crystal & space group & system & functional & remark & net magnetic moment μ [Bohr magnetons per atom] & expt. \\
\hline
Pd4CoFeTa2 & Cmmm, no. 65 & - & PBEsol & - & 0.4 & - \\
ZrCuAl & Imma & - & r²SCAN & doubtful & 0.3 & - \\
hcp Co & - & - & LDA (VWN) & - & 1.5 & saturation moment per atom = 1.72 μB (bulk) \\
MnScLiNaSe4 & P2/m, no. 10 & - & r2SCAN+rVV10 & - & 0.5 & - \\
AgNi4Nd & F-43m, no. 216 & - & OFR2 & - & 0.3 & - \\
IrCe6O12 & R-3, no. 148 & - & r²SCAN & - & 0.2 & - \\
L12-ordered Pt3Co & - & (001) plane strained biaxially by -3% & r²SCAN & - & 0.8 & unstrained Co0.25Pt0.75 (Pm-3m): saturation moment per atom = 0.7 μB \\
AlCuFe & P4/nmm, no. 129 & - & SCAN & - & 0.8 & - \\
alpha-O & C2/m & at 1.5 GPa & sX-LDA & - & 1.0 & - \\
RbNiBiF6 & P3 & - & optPBE-vdW & - & 0.2 & - \\
MoTeS4 & P2/m, no. 10 & (100) plane strained biaxially by +3% & r²SCAN & - & 0.3 & - \\
Co2MnMg & P4/mmm, no. 123 & (001) plane strained biaxially by -0.75% & TM & - & 0.9 & - \\
IrCo4 & R-3m & - & PBEsol & - & 1.3 & - \\
Fe2Na2OSe2 & I4/mmm, no. 139 & - & HSE06 & - & 1.1 & - \\
Fe4MgCaO6 & C2/m, no. 12 & - & HSE06 & - & 1.3 & - \\
MoNaCl6 & R-3, no. 148 & - & sX-LDA & - & 0.1 & - \\
rutile VO2 & P42/mnm & at 4.5 GPa & LDA & - & 0.3 & - \\
BaRhPO6 & P312 & - & optPBE-vdW & - & 0.2 & - \\
Cu4MnSe4 & I-42m & at 4 GPa & PBEsol & - & 0.3 & - \\
MnRhCaSi2 & I-4m2, no. 119 & - & r²SCAN & - & 0.6 & - \\
Au2NiIr2 & R-3m, no. 166 & - & HSE06 & - & 0.1 & - \\
MnSr2O3 & Immm, no. 71 & -1% [010] uniaxial strain & PBEsol & - & 0.5 & - \\
CrAuO2 & Cmcm, no. 63 & - & HSE06 & - & 0.0 & - \\
CuAl2-type FeGe2 & - & - & LAK & - & 0.6 & - \\
Fe3CrZr2 & R-3m, no. 166 & - & mTASK & not the ground state & 1.3 & - \\
Mn2SrNAs & Cmcm, no. 63 & in the unit cell of CaMn2NAs & optB88-vdW & - & 0.0 & - \\
Sn3V2S7Se3 & P3m1, no. 156 & - & PBEsol+SOC & - & 0.1 & - \\
MnScLi2Se4 & P2/m, no. 10 & - & M06-SX & - & 0.5 & - \\
Mn2OSe & P3m1 & at 1 GPa & HSE06 & - & 2.5 & - \\
PbVO2 & R-3m, no. 166 & +2% [11-20] uniaxial strain & LDA & - & 0.4 & - \\
rhombohedral V2O3 & - & +1.6% [0001] uniaxial strain & PBEsol & - & 0.4 & - \\
RuLaBa2O6 & R-3, no. 148 & (0001) plane strained biaxially by -0.75% & r2SCAN+rVV10 & not the ground state & 0.3 & - \\